Computed values

With DFT (r2SCAN), we obtain for tetragonal HfGeAs (P4/nmm, tetragonal) a mean atomic volume of 18.4 Å³ per atom.

With DFT (r2SCAN), we obtain for tetragonal Mn4AlBi4 (I4/m) a mean atomic volume of 23.5 Å³ per atom.

With DFT (r2SCAN), we obtain for Ba7Sr6Hg(O2)14 (P-1) a mean atomic volume of 15.8 Å³ per atom.

Calculations on orthorhombic Ba$_3$MgAu$_4$ (Cmcm, orthorhombic) with DFT (r2SCAN) yield a mean atomic volume of 30.2 Å³ per atom.

With DFT (LDA), we obtain for cubic WMoRe$_2$ (Fm$\bar{3}$m, cubic) a mean atomic volume of 14.8 Å³ per atom.

Calculations on orthorhombic BFO with r2SCAN+U yield a mean atomic volume of 12.0 Å³ per atom. Experimentally, BiFeO3 (R3c) has a volume of 12.46 Å³/atom (298 K, diffraction).

Calculations on tetragonal Ta$_2$WAu (P4/mmm, tetragonal) with DFT (r2SCAN) yield a mean atomic volume of 17.2 Å³ per atom.

With r2SCAN+rVV10, we obtain for trigonal SnGe$_6$As$_2$ (P$\bar{3}$m1, trigonal) a mean atomic volume of 23.1 Å³ per atom.

With DFT (r2SCAN), we obtain for tetragonal Y$_2$Co$_3$NiSi$_4$ (P$\bar{4}$m2, tetragonal) a mean atomic volume of 14.6 Å³ per atom.

With DFT (r2SCAN), we obtain for rhombohedral Rh$_2$CuGa$_4$ (R3m, rhombohedral) (without spin polarization) a mean atomic volume of 14.7 Å³ per atom.

Calculations on monoclinic MnAg$_3$In$_2$ (Pm, monoclinic) with DFT (PBEsol) yield a mean atomic volume of 17.9 Å³ per atom.

Calculations on tetragonal Ta$_{10}$Nb$_5$HgBi$_2$ (P4/mmm, tetragonal) with DFT (r2SCAN) yield a mean atomic volume of 20.1 Å³ per atom.